First-principles data

- HgGeSe (space group Pmn21): GGA-PBEsol cell parameter a 3.743 angstrom, unit cell dimension b 7.108 angstrom, cell parameter along the c axis 5.560 angstrom, D_calc 7.907 g/cc, average distance from each atom to its closest neighbor 2.720 angstrom, shortest Ge–neighbor distance in the first coordination shell 2.591 angstrom
- tetragonal Ba4Zr3O10 (space group I4/mmm): HSE calculated E_gap 4.72 eV
- trigonal In3Al3Sb2As4 (space group P3m1): MACE-MPA-0 (machine-learned potential) single-crystal elastic constant C44 19.95 GPa, Hill-averaged Poisson ratio 0.312, empirically predicted hardness HV 3.484 GPa, polycrystalline longitudinal sound velocity 4.243 km/s, S-wave velocity of the polycrystalline material 2.217 km/s, Debye temperature from elastic constants 241.6 K
- hexagonal RbAlPH (space group P6_3mc): HSE calculated minimum direct band gap 3.476 eV, Voigt–Reuss–Hill shear modulus 27.17 GPa, Hill-averaged Young's modulus 66.87 GPa, single-crystal elastic constant C11 92.31 GPa, single-crystal elastic constant C12 32.81 GPa, single-crystal elastic constant C13 19.06 GPa
- tetragonal SrLaAlO4 (space group I4mm): LDA average electron effective mass 0.65 m₀
- ordered W0.5Mo0.5Te2, 2D sheet: optB86b-vdW calculated E_gap 0.00 eV
- cubic BaSrTiRuO6 (space group F-43m): r²SCAN density of electronic states g(E) within roughly 0.2 eV on either side of the Fermi level 0.215 states/eV per atom, spin polarization P close to the Fermi level -100 %, largest single-site spin moment (m_max) 1.249 μ_B
- orthorhombic TaNb5Mo6 (space group Immm), +3% biaxial strain in the (100) plane: r2SCAN-L density of electronic states g(E) within roughly 0.4 eV on either side of the Fermi level 0.756 states/eV per atom
- hexagonal Pt5Cu (space group P-62m), +1.8% shear strain between [0001] and [1-100]: MEAM (force field) E_strain 0.806 meV per atom, stress in shear 0.966 GPa
- tetragonal ZrCuGe2 (space group P4/nmm): GGA-PBEsol cell volume per atom 16.1 Å^3/atom
- monoclinic Al2B4As3PSb2 (space group Cm), +1.5% uniaxial strain along [010]: GGA-PBEsol cell volume per atom 17.8 Å^3/atom
- monoclinic ZnCdHg4Se2Te4 (space group C2): MACE-MPA-0+D3(BJ) (machine-learned potential) (remark: doubtful: it relaxed to a cell whose proportions differ from the given one's by over 8%) heat of formation -0.19 eV atom⁻¹
- CdZn7O8 (space group P3m1), +2% biaxial strain in the (11-20) plane: LDA calculated minimum direct band gap 0.151 eV
- Ag2CaGeS2Se2 (space group Fmm2): HSE heat of formation -0.75 eV atom⁻¹
- chalcopyrite CdGeAs2 (space group I-42d), -3.6% biaxial strain in the (100) plane: GGA-PBEsol E_strain 17.79 meV per atom, average in-plane stress (tensile positive) -3.217 GPa
- trigonal Mn5Pd (space group P-3m1), on the lattice of Co5Pd: HSE calculated E_gap 0.00 eV
- triclinic AgAlGeS4 (space group P1): r²SCAN D_calc 3.524 g/cc, average distance from each atom to its closest neighbor 2.236 angstrom, cell parameter a 6.390 angstrom, unit cell dimension b 6.404 angstrom, cell parameter along the c axis 12.63 angstrom
- rhombohedral ordered Hg0.5Cd0.5S0.5Te0.5 (space group R3m): Stillinger-Weber (force field) (remark: without LO-TO splitting) highest phonon wavenumber at q = 0 (without LO–TO splitting) 328 1/cm
- rhombohedral PbGe3Te4 (space group R3m): r²SCAN cell volume per atom 31.0 Å^3/atom
- monoclinic Ba2SbAsO6 (space group Cm): GGA-PBEsol heat of formation -2.13 eV atom⁻¹
- brookite TiO2: r²SCAN d_max from Ti to its first coordination shell 2.053 angstrom
- Sc6Ru3Pt2 (space group Immm): GGA-PBEsol density of electronic states g(E) within roughly 0.4 eV on either side of the Fermi level 0.490 states/eV per atom
- MoCo4Pt (space group F-43m): TM (remark: doubtful) calculated E_gap 0.00 eV
- antiperovskite Ba3SnO (space group Pm-3m), +3.6% biaxial strain in the (110) plane: r²SCAN cell volume per atom 34.5 Å^3/atom; vs measured: unstrained Ba3SnO (Pm-3m): volume 32.34 Å³/atom (diffraction)